NbRuCoAl in P4mm, uniaxial strain ε = -1% along [001] | DFT-PBEsol (remark: without LO-TO splitting) | highest Γ-point phonon frequency 391 1/cm
InGaSeTe in P-6m2 | PBE+D3(BJ) (remark: without LO-TO splitting) | highest Γ-point phonon frequency 283 1/cm
ScBi2AlO6 in R3 | MACE-MPA-0 (machine-learned potential) (remark: without LO-TO splitting) | highest Γ-point phonon frequency 649 1/cm
hexagonal-diamond Ge in P63/mmc, at 1.5 GPa | optB88-vdW (remark: without LO-TO splitting) | highest Γ-point phonon frequency 282 1/cm; vs expt.: Ge (4-layer polytype, P63/mmc) at ambient pressure: highest zone-centre phonon 299 cm⁻¹ (powder, Raman)
CaSrSn2O6 in P4/mmm | DFT-PBE (remark: without LO-TO splitting) | highest Γ-point phonon frequency 756 1/cm
In2Al5N7 in I-4m2 | PET-OMat-S (machine-learned potential) (remark: without LO-TO splitting) | highest Γ-point phonon frequency 766 1/cm
SnSi5 in Imm2, pressurized to 1.5 GPa | DFT-PBEsol (remark: without LO-TO splitting) | highest Γ-point phonon frequency 507 1/cm
Cs2PdC2 in P-3m1 | DFT-PBEsol (remark: without LO-TO splitting) | highest Γ-point phonon frequency 1824 1/cm; vs expt.: highest zone-centre phonon 1841 cm⁻¹ (powder, Raman)
Sn2ZnSe3 in P-3m1 | PET-OMAD-S (machine-learned potential) (remark: without LO-TO splitting) | highest Γ-point phonon frequency 167 1/cm
CsLaCl4 in R-3m, pressurized to 6 GPa | WC (remark: without LO-TO splitting) | highest Γ-point phonon frequency 280 1/cm
fluorite-type LuH2 in Fm-3m | PET-MAD-S 1.6 (machine-learned potential) (remark: without LO-TO splitting) | highest Γ-point phonon frequency 1244 1/cm; vs expt.: highest zone-centre phonon 1200 cm⁻¹ (powder, Raman spectroscopy)
In4PAs3 in Pmm2 | GFN1-xTB (tight binding) (remark: without LO-TO splitting) | highest Γ-point phonon frequency 327 1/cm
Cd3ZnS4 in P-43m, +1% biaxial strain parallel to (001) | DFT-PBEsol (remark: without LO-TO splitting) | highest Γ-point phonon frequency 295 1/cm
rock-salt SnS in Fm-3m | DFT-PBEsol (remark: without LO-TO splitting) | highest Γ-point phonon frequency 71 1/cm
Bi4P in I4/mmm | PBE+D3 (remark: without LO-TO splitting) | highest Γ-point phonon frequency 94 1/cm
ferroelectric LiNbO3 in R3c, +2.4% uniaxial strain along [11-20], other dimensions held | SevenNet-0 (machine-learned potential) (remark: without LO-TO splitting) | highest Γ-point phonon frequency 834 1/cm; vs expt.: unstrained LiNbO3 (R-3): highest zone-centre phonon 738 cm⁻¹ (powder, Raman scattering)
TaNbN2 in P3m1 | MACE-MPA-0 (machine-learned potential) (remark: without LO-TO splitting) | highest Γ-point phonon frequency 481 1/cm
SnCSi6 in R3m | GFN1-xTB (tight binding) (remark: without LO-TO splitting) | highest Γ-point phonon frequency 503 1/cm
Fe2Co2Ni in I4mm | EAM (force field) (remark: without LO-TO splitting) | highest Γ-point phonon frequency 289 1/cm
wurtzite lithium bromide | DFT-PBE (remark: without LO-TO splitting) | highest Γ-point phonon frequency 331 1/cm; vs expt.: LiBr (Fm-3m): highest zone-centre phonon 171 cm⁻¹ (film, 295 K, far-infrared transmission minimum)
wurtzite aluminum antimonide | DFT-PBEsol (remark: without LO-TO splitting) | highest Γ-point phonon frequency 320 1/cm; vs expt.: AlSb (F-43m): highest zone-centre phonon 319 cm⁻¹ (infrared reststrahlen reflectivity)
IrNi3Si4 in R3 | MACE-MPA-0 (machine-learned potential) (remark: without LO-TO splitting) | highest Γ-point phonon frequency 347 1/cm
Cu2CdSiO4 in P-3m1 | MACE-MPA-0 (machine-learned potential) (remark: without LO-TO splitting) | highest Γ-point phonon frequency 657 1/cm
ZrTiS4 in P-3m1, under +3.6% shear between [0001] and [1-100] | PBE+D3(BJ) (remark: without LO-TO splitting) | highest Γ-point phonon frequency 368 1/cm